Calculated properties

compound; symmetry; system; expt.; theory; remark; result
gupeiite (triiron silicide); -; Ru_Si, 1 out of 8; -; PET-OMat-S (machine-learned potential); -; energy of substitution 2.1 eV
AuAgPt8; P2/m, no. 10; -; -; DFT (PBEsol); -; mean atomic volume 15 Å³ per atom
MgO2; Pa-3; -; MgO2 (Pa-3): optical gap = 4.41 eV (nanostructure, UV-Vis absorption); HSE06 hybrid DFT; -; "calculated largest energy gap near the Fermi level 6.356 eV; calculated gap between the highest occupied and lowest unoccupied levels 6.356 eV"
Al2YLa (110) surface; P4/mmm, no. 123; film 10.3 angstroms in thickness; -; r2SCAN+rVV10; -; work function 3.0 eV
NbLaBa2O6; C2/m, no. 12; In_Nb, 1 out of 4; -; r2SCAN meta-GGA; -; "total spin magnetic moment of the cell 2 μB; largest atomic spin magnetic moment 0.237 μB"
HfK2HF5; Amm2, no. 38; -; -; r2SCAN meta-GGA; -; bulk modulus B 60 GPa
La4Pt3Cu; Pmm2; -; -; HSE03; -; density of states within about 0.4 eV of the Fermi energy 0.711 states/eV per atom
Rb (elemental rubidium); I4/mmm, no. 139; (001) facet, film 5.3 angstroms in thickness; -; MACE-MPA-0 (machine-learned potential); doubtful; surface energy 0.0 J m-2
Pt2IrNb3; P4/mmm, no. 123; -; -; r2SCAN-L; -; density of states within about 0.2 eV of the Fermi energy 0.679 states/eV per atom
AlAg2KF6; R-3, no. 148; Cs_K, 1 out of 4; -; HSE06 hybrid DFT; -; "calculated largest energy gap near the Fermi level 4.536 eV; calculated gap between the highest occupied and lowest unoccupied levels 4.536 eV"
Al2CuNi2 (11-20) surface; P3m1, no. 156; film 4.0 angstroms in thickness; -; HSE06 hybrid DFT; doubtful: it includes the strain energy of another functional's geometry; surface energy 1.6 J m-2
LiCsSeO4; F-43m, no. 216; V_Se (q = 0), vs. pure elements, 56 atoms/cell; -; PET-OMat-S+D3(BJ) (machine-learned potential); doubtful: the cell's symmetry or starting geometry may have kept it from a lower structure; ΔE_f 11.2 eV
Ga3Al3N5P; Pm; neutral N vacancy (site 5 of 5), 24-atom cell, from the pure elements; -; HSE06 hybrid DFT; doubtful: it includes the strain energy of another functional's geometry; ΔE_f 4.2 eV
PdCoP (100) surface; P4/nmm, no. 129; film 5.3 angstroms in thickness; -; TM; -; density of states within about 0.2 eV of the Fermi energy 0.570 states/eV per atom
Ba2Sr8Mg; P4/mmm; neutral Ba vacancy, 33-atom cell, from the pure elements; -; HSE06 hybrid DFT; doubtful: it includes the strain energy of another functional's geometry; ΔE_f 1.0 eV
InAgScY; F-43m, no. 216; In_Ag (q = 0), cell size N_atoms = 32; -; optB88-vdW; -; density of states within about 0.4 eV of the Fermi energy 0.864 states/eV per atom
RuWV; -; film, in (100) orientation,, ~8 Å thick, outermost Ru replaced by Ni; -; r2SCAN meta-GGA; -; density of states within about 0.2 eV of the Fermi energy 0.925 states/eV per atom
W3Ta2Ti; P4/mmm, no. 123; Mo_Ta, 1 out of 8; -; PET-OMAD-S (machine-learned potential); -; energy of substitution -0.1 eV
LiNaTe (100) surface; Pnma, no. 62; film 11.4 angstroms in thickness; -; DFT-LDA; doubtful: it includes the strain energy of another functional's geometry; surface energy 0.6 J m-2
Al2ScAg3O6; C2/m, no. 12; -; -; PBEsol+D3(BJ); -; bulk modulus B 166 GPa
PtVNb6; I4/mmm, no. 139; Nb_Pt (q = 0), cell size N_atoms = 32; -; DFT (PBEsol); -; density of states within about 0.4 eV of the Fermi energy 1.003 states/eV per atom
Al4Ca (100) surface; I4/mmm, no. 139; film 6.4 angstroms in thickness; -; r2SCAN meta-GGA; -; "average nearest-neighbor distance 2.761 Å; film thickness measured between the outermost atomic centers 4.713 Å; minimum atomic pair distance r_min 2.579 Å"
Sn2Ta (0001) surface; P6422, no. 181; film 7.4 angstroms in thickness; -; DFT (PBEsol); -; calculated energy gap 0.0 eV
CaSrBa2; R3m, no. 160; -; -; r2SCAN+SOC; -; calculated energy gap 0.0 eV
Pd2Ca3; R-3, no. 148; Ca_Pd (q = 0), Pd-rich limit, 30-atom supercell; -; PET-MAD-S 1.6 (machine-learned potential); -; ΔE_f 3.9 eV
Au3V; Pmmn, no. 59; W_V, 1 out of 8; -; r2SCAN meta-GGA; doubtful: it includes the strain energy of another functional's geometry; energy of substitution 2.3 eV
Au5Sn; R32; Pb substituting for Au (next to 9 Au and 3 Sn), 1 in 20; -; DFT-LDA; doubtful: it includes the strain energy of another functional's geometry; energy of substitution 0.6 eV
Zn2AgHf2; P4/mbm, no. 127; N_i (q = 0), cell size N_atoms = 30; -; DFT-LDA; -; density of states within about 0.4 eV of the Fermi energy 0.575 states/eV per atom
PdPtFe5Mn; Amm2, no. 38; -; -; DFT (PBEsol); -; "lattice parameter a 3.097 Å; unit cell dimension b 8.124 Å; cell parameter along the c axis 8.031 Å"
Co3Sc2Si; P63/mmc, no. 194; -; -; PBEsol+DMFT; -; "largest local d moment surviving at long times in the paramagnet 0.153 μB; maximum instantaneous local moment of a d shell 1.421 μB; quasiparticle mass enhancement factor m*/m_b 1.327"
ZrIn2F6; C2/m, no. 12; -; -; DFT (PBEsol); doubtful: it relaxed to a cell whose proportions differ from the given one's by over 8%; "transverse sound velocity v_t of the polycrystalline aggregate 1.323 km/s; elastic Debye temperature θ_D 164.4 K"
hexagonal tantalum heminitride (11-20) surface; P-31m, no. 162; film 7.9 angstroms in thickness; -; HSE06 hybrid DFT; doubtful: it includes the strain energy of another functional's geometry; surface energy 3.5 J m-2